{"formula": "orthorhombic HfPdSi", "sg": "Pnma, No. 62", "lab value": "a = 6.57, b = 3.874, c = 7.565 Å (diffraction, on the paper's own axes)", "xc": "r2SCAN", "lattice constant a [Å]": 6.580, "lattice constant b [Å]": 3.861, "lattice constant c [Å]": 7.568}
{"formula": "triclinic Al3As3In4P4", "sg": "P1, No. 1", "case": "neutral phosphorus on the indium site (site 4 of 4), periodic cell with 28 atoms", "xc": "HSE06", "mean outward shift of the defect site's first shell of neighbours [Å]": -0.107, "largest shift of a host atom [Å]": 0.269}
{"formula": "monoclinic ordered Hf0.5Zr0.5NbS4", "sg": "C2/m, No. 12", "case": "bromine on the sulfur site (site 1 of 4), 1/16 substitution", "xc": "SevenNet-0 (machine-learned potential)", "remark": "doubtful: it includes the strain energy of another functional's geometry", "substitution energy [eV]": -0.49}
{"formula": "orthorhombic Cr3Ni5", "sg": "Cmmm, No. 65", "case": "neutral chromium vacancy defect (next to 4 Cr and 8 Ni), supercell of 32 atoms, under nickel-rich conditions", "xc": "r2SCAN", "remark": "doubtful", "formation energy [eV]": 2.63}
{"formula": "Y2ScN3", "sg": "P-3m1", "case": "(11-20) surface, 8.4 Å film", "xc": "r2SCAN", "electron affinity [eV]": 2.38}
{"formula": "Co4In3Sn4Pb", "sg": "Amm2", "xc": "vdW-DF-cx", "remark": "doubtful: it includes the strain energy of another functional's geometry", "energy of mixing from CoInSn and CoSnPb in the P4/mbm structure [meV/atom]": -3.548}
{"formula": "TiNb2C", "sg": "P63/mmc", "case": "(10-10) surface, 8.0 Å film", "xc": "HISS", "remark": "doubtful: it includes the strain energy of another functional's geometry", "surface energy [J/m²]": 2.84}
{"formula": "orthorhombic ordered Ba0.75Ca0.25S", "sg": "Cmmm, No. 65", "xc": "HSE06", "bulk modulus [GPa]": 47}